cesium silver gold sulfide (CsAgAu2S2) (C2/m, No. 12) | r²SCAN+rVV10 | total magnetic moment per atom 0.00 μB per atom
hafnium manganese telluride (Hf5MnTe2) (I4/mcm, No. 140) | r²SCAN+rVV10 | total magnetic moment per atom 0.00 μB per atom
manganese iron selenide (Mn5Fe2Se8) (P-42m, No. 111) | r2SCAN meta-GGA | total magnetic moment per atom 1.00 μB per atom
rubidium lutetium tin selenide (RbLuSn2Se6) (P1, No. 1) | r²SCAN+rVV10 | total magnetic moment per atom 0.00 μB per atom
LiHS (Ama2, No. 40) | HSE06 hybrid DFT | total magnetic moment per atom 0.00 μB per atom
intermetallic CaIr (Pm-3m, No. 221) | DFT (PBE) | total magnetic moment per atom 0.00 μB per atom
radium titanium rhenium oxide (Ra2TiReO6) (C2, No. 5) | r²SCAN+U | total magnetic moment per atom 0.00 μB per atom
intermetallic ZrIn4 (Cmmm, No. 65) | r2SCAN meta-GGA | total magnetic moment per atom 0.00 μB per atom
strontium chromium oxide (SrCrO3) (P3121, No. 152) | r²SCAN+U | total magnetic moment per atom 0.00 μB per atom
strontium calcium vanadium oxide (SrCaVO4) (I4mm, No. 107) | r²SCAN+U | total magnetic moment per atom 0.00 μB per atom
rubidium actinium tantalum oxide (Rb3Ac2Ta3O12) (R3m, No. 160) | r2SCAN meta-GGA | total magnetic moment per atom 0.00 μB per atom
NbNiIr (Imm2) | r2SCAN meta-GGA | total magnetic moment per atom 0.00 μB per atom
LiBiBr6 (P312) | HSEsol | total magnetic moment per atom 0.00 μB per atom
lithium scandium tantalum nitride (Li2ScTa2N5) (C2/m, No. 12) | r2SCAN meta-GGA | total magnetic moment per atom 0.00 μB per atom
(NS2Cl2)2(S2O3) (P1) | r²SCAN+D3 | total magnetic moment per atom 0.00 μB per atom
intermetallic La2Ni7 (R-3m, No. 166) | r2SCAN meta-GGA | total magnetic moment per atom 0.15 μB per atom [experimental value: La2Ni7 (P63/mmc): saturation moment per atom 0.06778 μB (polycrystal, in a saturating field, 5 K, magnetisation to 9 T)]
hafnium tantalum oxide (HfTa2O7) (Ima2, No. 46) | DFT (PBE) | total magnetic moment per atom 0.00 μB per atom
potassium manganese iodide (KMnI3) (Pnma, No. 62) | DFT (PBE) | total magnetic moment per atom 0.00 μB per atom
1T-CrTe2 (P-3m1, No. 164) | DFT (PBE) | total magnetic moment per atom 0.82 μB per atom [experimental value: saturation moment per atom 0.7 μB (magnetisation)]
zinc platinum oxide (ZnPt3O6) (Cmmm, No. 65) | r2SCAN meta-GGA | total magnetic moment per atom 0.00 μB per atom
V3O5(OH) (Cm, No. 8) | r²SCAN+U+rVV10 | total magnetic moment per atom 0.40 μB per atom
intermetallic CeRuOs (Imma, No. 74) | r2SCAN meta-GGA | total magnetic moment per atom 0.00 μB per atom
palmierite-type Ba3Nb2O8 | r²SCAN+rVV10 | total magnetic moment per atom 0.00 μB per atom
silver tin fluoride (AgSnF8) (P2/c, No. 13) | r2SCAN meta-GGA | total magnetic moment per atom 0.00 μB per atom
intermetallic Gd10Mg4Zn5 (I4/m, No. 87) | r2SCAN meta-GGA | total magnetic moment per atom 4.15 μB per atom
Eu3(PO4)2 (R-3m) | DFT (PBE) | total magnetic moment per atom 1.62 μB per atom
Zr5Al3 (I4/mcm) | r2SCAN meta-GGA | total magnetic moment per atom 0.32 μB per atom
Li4Mg3HgAs4 (P-43m) | r2SCAN meta-GGA | total magnetic moment per atom 0.00 μB per atom
silver copper fluoride (Ag3CuF6) (R-3, No. 148) | r²SCAN+rVV10 | total magnetic moment per atom 0.00 μB per atom
potassium cobalt nickel phosphide (K4CoNiP4) (C2/m, No. 12) | r²SCAN+rVV10 | total magnetic moment per atom 0.00 μB per atom
Al3SbO6 (P-3, No. 147) | r²SCAN+rVV10 | total magnetic moment per atom 0.00 μB per atom
K2CoBr4 (P21/m) | r2SCAN meta-GGA | total magnetic moment per atom 0.00 μB per atom